With AM05, we obtain for tetragonal MgO₃Zn₂ (I4/mmm) (remark: doubtful: it includes the strain energy of another functional's geometry) a formation energy of -1.98 eV per atom.
Calculations on rhombohedral CdHgS₂ (R3m) with PBEsol yield a density of 6.228 g/cm³, a mean distance to the nearest neighbour of 2.533 Å, a lattice constant a of 4.147 Å, a lattice constant c of 20.25 Å and a mean distance from the S site to its 4 nearest neighbours of 2.537 Å.
With PET-OMAD-S (machine-learned potential), we obtain for CuAu-ordered AsGa₂P ((001) plane strained biaxially by -2%) an energy relative to the unstrained cell of 6.082 meV/atom and a mean in-plane stress, positive in tension of -2.355 GPa.
Calculations on rhombohedral B₆O (R3̄m) with PBEsol yield a lowest optical phonon at the zone centre (negative if imaginary) of 370.7 cm⁻¹, a mean lattice thermal conductivity at 300 K of 241.7 W/(m K), a lattice thermal conductivity across the c axis at 300 K of 267.0 W/(m K), a lattice thermal conductivity along the c axis at 300 K of 191.0 W/(m K) and a mean lattice thermal conductivity at 300 K with a single isotope of each element of 277.3 W/(m K).
Calculations on wurtzite ZnS (P63mc) (at 5 GPa) with PBE yield an electron effective mass of 0.19 electron masses. In the lab, ZnS (P63mc) at ambient pressure shows an electron mass of 0.28 m_e (experimental value quoted from Madelung's 1992 compilation).
Calculations on trigonal HfSiW (P3m1) with LDA yield a density of states within about 0.2 eV of the Fermi level of 0.477 states/eV per atom, a mean Fermi velocity of 3.635 10⁵ m/s, a Drude plasma energy (mean over directions) of 3.600 eV, a Drude plasma energy (in the basal plane) of 3.853 eV, a Drude plasma energy (along c) of 3.032 eV and a resistivity times mean free path, ρλ (mean over directions) of 18.04 10⁻¹⁶ Ω m².
Calculations on rocksalt PbSe (Fm3̄m) (uniaxial strain ε = +2.4% along [001]) with PBEsol yield a volume of 29.0 Å³ per atom. In the lab, unstrained PbSe (Fm-3m) shows a volume of 28.67 Å³/atom (298 K, diffraction).
Calculations on tetragonal CdS₂Zn (P4̄m2) with PET-OMAD-S (machine-learned potential) yield a volume of 21.8 Å³ per atom.